Crystal  Symmetry  Case  experiment  Method  Result
HfCu$_{3}$  #59  -  -  r2SCAN, Reuss's bound at 300 K  r2SCAN-calculated K$_{Reuss}$ at 300 K 146.5 GPa
HfSnSe$_{4}$  #164  -  -  HSE06+D3  computed energy band gap 0.86 eV
(NO)(PF$_{6}$)  #160  -  -  r2SCAN+rVV10  mean atomic volume 11.7 Å³/atom
Ta2O3Cl3  Cmmm  -  -  HSE06 hybrid DFT  decomposition energy (negative if stable) 36 meV atom⁻¹
PbF$_{2}$  #225  -  volume = 17.38 Å³/atom (diffraction)  r2SCAN meta-GGA  mean atomic volume 17.3 Å³/atom
Po$_{5}$Te$_{4}$I  #12  -  -  r2SCAN+rVV10  plasma energy along the a direction 5.55 eV; ω$_{p}$,b 1.48 eV; ω$_{p}$ (E ∥ c) 5.50 eV; largest plasma energy ħω_p along any direction 7.62 eV
YTh$_{3}$C$_{2}$As$_{2}$  #166  spin-orbit: if heavy  -  the Boltzmann equation for a metal (on r2SCAN's electron-phonon coupling, with PBEsol's spin-orbit correction)  resistivity due to electron-phonon scattering at 300 K 116.96 μΩ·cm; phonon-limited resistivity at 300 K along the most conductive direction (r2SCAN, with any spin-orbit correction) 83.97 μΩ·cm; ρ$_{max}$/ρ$_{min}$ over directions (r2SCAN, SOC-corrected where applicable) 6.50; 300 K mean free path of conduction electrons 3.3 nm; electron transport relaxation time τ$_{tr}$ at 300 K (Drude model, r2SCAN, incl. any SOC correction) 6.4 fs; line resistivity at 8 nm linewidth and 300 K (square cross-section, r2SCAN with any spin-orbit coupling correction) 108.6 μΩ·cm
(21$\bar{3}$1)-oriented SrAg$_{4}$Au surface  #187  -  -  DFT (PBEsol)  specific surface energy 0.95 J/m2
Sr$_{2}$LaO$_{3}$  #139  -  -  DFT (PBEsol)  net spin moment 0.00 μB per atom
(210)-oriented VRhGe surface  #216  -  -  r2SCAN+rVV10  vacuum work function 4.37 eV
Cs$_{3}$Sb$_{2}$Br$_{9}$  #164  temperature: 300, bands: hse06, carriers: holes, doping: 19  -  strained cells' levels (r2SCAN, without spin-orbit coupling)  deformation potential E$_{def}$ of the valence band 1.6 eV
AlSnNbO6  P42nm  -  -  r2SCAN meta-GGA  net spin moment 0.00 μB per atom
Zn$_{7}$GaCrSn$_{3}$ON$_{11}$  #31  -  -  MS2  mean atomic volume 12.4 Å³/atom
Tl$_{2}$Zn$_{3}$Te$_{4}$  #72  -  -  r2SCAN+rVV10  ρ 6.89 g/cm^3; decomposition energy (negative if stable) 63 meV atom⁻¹; cohesive energy per atom 2.60 eV atom⁻¹
BiCuTe$_{2}$  #160  -  -  HSE06 hybrid DFT  mean atomic volume 30.3 Å³/atom
Tb$_{4}$FeCr$_{3}$O$_{12}$  #2  element: Tb  -  harmonic phonons (r2SCAN+rVV10, with PBEsol+U's Born charges)  lowest Γ-point optical phonon frequency (r2SCAN, negative if imaginary) 90 cm-1; r2SCAN maximum zone-center phonon frequency without the nonanalytic correction 698 cm-1; lowest r2SCAN phonon frequency at zone-boundary points q = G/2 (negative if imaginary) 70 cm-1; r2SCAN imaginary soft-mode frequency (most negative value, 0 if none) 0 cm-1; r²SCAN maximum phonon frequency ω$_{max}$ 701 cm-1; ⟨ω$_{ph}$⟩ (r2SCAN) 356 cm-1
PbPt$_{2}$GaAl$_{3}$O$_{11}$  #186  -  -  r2SCAN meta-GGA  modulus of rigidity 90 GPa; Young's modulus E 230 GPa
Lu$_{4}$SnGe$_{2}$O$_{12}$  #12  -  -  HSE06 hybrid DFT  mean atomic volume 11.7 Å³/atom
MgMnTi$_{2}$O$_{6}$  #146  -  -  r2SCAN+U  ρ 4.26 g/cm^3; decomposition energy (negative if stable) 3 meV atom⁻¹
(10$\bar{1}$2)-oriented Sc$_{4}$AlO$_{3}$ surface  #194  -  -  r2SCAN meta-GGA  specific surface energy 1.26 J/m2
W$_{11}$ReAlSi$_{23}$Bi$_{4}$  #139  -  -  r2SCAN meta-GGA  ρ 9.98 g/cm^3; decomposition energy (negative if stable) 32 meV atom⁻¹; cohesive energy per atom 5.65 eV atom⁻¹; electronic density of states at the Fermi level N(E$_{F}$) 0.12 per eV per atom
W$_{3}$C$_{2}$  #167  -  -  r2SCAN meta-GGA  net spin moment 0.00 μB per atom
kesterite Cu2ZnGeS4  I-4  -  -  r2SCAN meta-GGA  lattice thermal conductivity along the most conductive direction at 300 K (BTE, r2SCAN) 8.24 W/(m K)
YbLu$_{3}$AlSiO$_{9}$  #14  -  -  HSE06 hybrid DFT  computed energy band gap 1.52 eV